Calculated properties

Mo4WNb2 (space group #160), substitutional vanadium on the Mo site (next to 4 Mo and 4 Nb), 1 in 16 by r²SCAN+rVV10 (remark: doubtful: it includes the strain energy of another functional's geometry) -> energy of substitution 0.0 eV
Pb2Ru2YLaSi2 (space group #2) by PET-OMat-S (machine-learned potential) -> max. Γ phonon freq. (computed cell) 410.4 cm-1, mixing energy relative to LaRuPbSi and YRuPbSi in the P21/m structure 5.524 meV per atom
CrScAs2 (space group #166), (11-20) face, 3.8 Å film by LDA+SOC -> vacuum work function 4.4 eV
pilsenite (Bi4Te3) (space group R-3m), Sn substituting for Bi (6-fold site), 1 in 16 by DFT (LDA) (remark: doubtful: it includes the strain energy of another functional's geometry) -> energy of substitution -0.1 eV
SnSi11 (space group #6), neutral Si vacancy (site 8 of 11), 24-atom cell by DFT-PBEsol -> average outward displacement of the defect's nearest neighbors -0.096 Å, maximum displacement of a host atom from its unrelaxed position 0.321 Å
Pt3GeBi5, (10-10) slab, about 11 Å thick (on the ordered crystal's own axes), with Sn for the outermost Bi by DFT-PBEsol -> mean nearest-neighbour distance 2.603 Å, vertical distance between the top and bottom atoms 8.985 Å, substituent–host nearest-neighbor distance in the film 2.614 Å
TaLaO4 (space group #13) by DFT-r2SCAN -> cell volume per atom 14 A^3/atom [observed: TaLaO4 (Cmc21): volume 13.70 Å³/atom (diffraction)]
AgCNS (space group Pnnm), Hg substituting for Ag, 1 in 8 by DFT (LDA) (remark: doubtful: the moment doesn't fit the electron count, so bands are partly filled on this k-mesh) -> total spin moment ms of the cell 0.568 μB, largest atomic spin magnetic moment 0.225 μB